In the lab, CsSc(SeO3)2 (Pnma) shows a = 17.48, b = 5.604, c = 6.992 Å (298 K, diffraction, on the paper's own axes). We ran r2SCAN on CsSc(SeO₃)₂ (No. 62) and found that its unit-cell edge length a is 17.616 Å, its cell length b is 5.632 Å and its c-axis lattice parameter is 7.022 Å.